{"compound": "K2CaH3F", "space_group": "Immm", "system": "+1% biaxial strain parallel to (001)", "method": "PBEsol", "volume [Å^3/atom]": 19}
{"compound": "BaPt2Sn2", "space_group": "I4/mmm", "method": "r²SCAN+rVV10", "volume [Å^3/atom]": 25}
{"compound": "triclinic copper tungstate", "method": "MACE-MPA-0 (machine-learned potential)", "remark": "not the ground state", "volume [Å^3/atom]": 12, "measured": "volume 11.10 Å³/atom (diffraction)"}
{"compound": "SrAg2Al2", "space_group": "I4/mmm", "method": "r²SCAN", "volume [Å^3/atom]": 22}
{"compound": "MgZn2Se3", "space_group": "I-4m2", "method": "PET-OMat-S (machine-learned potential)", "volume [Å^3/atom]": 25}
{"compound": "Ba2RuN2", "space_group": "I4/mmm", "method": "r²SCAN", "volume [Å^3/atom]": 23}
{"compound": "CaZn2GaAl", "space_group": "F222", "method": "PBEsol", "volume [Å^3/atom]": 18}
{"compound": "HfPd2P2", "space_group": "P-3m1", "method": "AM05", "volume [Å^3/atom]": 16}
{"compound": "IrAg2Cu3", "space_group": "P2/m", "method": "r²SCAN+rVV10", "volume [Å^3/atom]": 14}
{"compound": "barium pernitride (BaN2)", "space_group": "C2/c", "method": "HSE06", "volume [Å^3/atom]": 19, "measured": "volume 18.37 Å³/atom (295 K, diffraction)"}
{"compound": "Na2SnZrSe4", "space_group": "P2/m", "method": "r²SCAN", "volume [Å^3/atom]": 25}
{"compound": "TaNi2", "space_group": "Cmmm", "method": "HSE06", "volume [Å^3/atom]": 13, "measured": "TaNi2 (I4/mmm): volume 13.11 Å³/atom (diffraction)"}
{"compound": "Ta4W2Ti3", "space_group": "P-3m1", "method": "LDA", "volume [Å^3/atom]": 16}
{"compound": "NaLiAu2Pb2Te4", "space_group": "P2", "system": "-3% [100] uniaxial strain", "method": "PBEsol", "volume [Å^3/atom]": 29}
{"compound": "Sr2Mg2Ag4Al3In", "space_group": "Cm", "method": "r²SCAN", "volume [Å^3/atom]": 23}
{"compound": "Sc3HfSn2C2", "space_group": "P3m1", "method": "SevenNet-l3i5 (machine-learned potential)", "volume [Å^3/atom]": 18}